Computed values

* Mn2V2O7 [C2/m], (110) surface, 10.0 Å film: GGA-PBEsol largest on-site spin moment 3.807 Bohr magnetons
* Sc2O2S [P63/mmc], point defect V_Sc⁰, supercell of 30 atoms: r²SCAN largest on-site spin moment 0.134 Bohr magnetons
* CsRbPdCl6 [F-43m], point defect V_Rb⁰, supercell of 36 atoms: r²SCAN largest on-site spin moment 0.040 Bohr magnetons
* Dy2TaNbO8 [P2]: GGA-PBEsol largest on-site spin moment 4.859 Bohr magnetons
* calcite-type FeBO3 [R-3c]: PW91+U largest on-site spin moment 4.247 Bohr magnetons; vs measured: ordered moment 4.7 μB (for Fe, 77 K)
* CuSnF6 [P-1]: LDA+U largest on-site spin moment 0.806 Bohr magnetons
* CdCr2S4 thiospinel: GGA-PBE largest on-site spin moment 2.923 Bohr magnetons; vs measured: ordered moment 3 μB (normal cubic spinel, single crystal, for Cr, 2 K, SQUID magnetometry)
* MnO2 [P42nm]: GGA-PBE largest on-site spin moment 2.510 Bohr magnetons; vs measured: MnO2 (P42/mnm): ordered moment 2.34 μB (for Mn)
* MnS [I-4m2]: GGA-PBE largest on-site spin moment 4.020 Bohr magnetons; vs measured: MnS (α, Fm-3m): ordered moment 5 μB (for Mn, 4.2 K)
* MoSn2S6 [C2/m]: HSE03 largest on-site spin moment 1.691 Bohr magnetons
* H4FeO2Cl2 [C2/m]: PW91 largest on-site spin moment 3.469 Bohr magnetons
* rhombohedral CrCl3, atomically thin sheet, number of layers: 2: RPBE largest on-site spin moment 2.730 Bohr magnetons
* K2MnTe2 [Ibam]: GGA-PBE largest on-site spin moment 4.105 Bohr magnetons
* CdCl2-type CoCl2 [R-3m]: LDA (VWN) largest on-site spin moment 2.484 Bohr magnetons; vs measured: ordered moment 3.1 μB (rhombohedral, for Co, neutron diffraction)
* MgNiO2 [R-3m]: GGA-PBEsol largest on-site spin moment 1.541 Bohr magnetons
* TiBrCl [P4/nmm], (100) surface, 4.6 Å film: LDA largest on-site spin moment 2.094 Bohr magnetons
* wolframite NiWO4(001) surface, film thickness 9.8 Å: GGA-PBEsol largest on-site spin moment 1.538 Bohr magnetons
* FePS3 [C2/m], sheet, 1 layer: LDA (remark: doubtful: the k-mesh, or the interpolation on it, may be too coarse) largest on-site spin moment 3.194 Bohr magnetons
* MnPS3 [C2/m], sheet, 2 layers: HSE06 (remark: not the ground state) largest on-site spin moment 4.499 Bohr magnetons
* In2Ga3PAs4 [Cm], point defect As_In⁰ (next to 1 As and 3 P), supercell of 30 atoms: HSE06 largest on-site spin moment 0.001 Bohr magnetons
* CuAl2O4 [Fd-3m]: GGA-PBEsol largest on-site spin moment 0.636 Bohr magnetons
* monoclinic NaNiO2(100) surface, film thickness 7.5 Å: r²SCAN largest on-site spin moment 0.859 Bohr magnetons
* LaBi2O4Cl [P4/mmm], point defect Cl_i⁰, supercell of 32 atoms: LAK largest on-site spin moment 0.111 Bohr magnetons
* NiTiO2Br2 [Pmm2]: LDA+U largest on-site spin moment 1.615 Bohr magnetons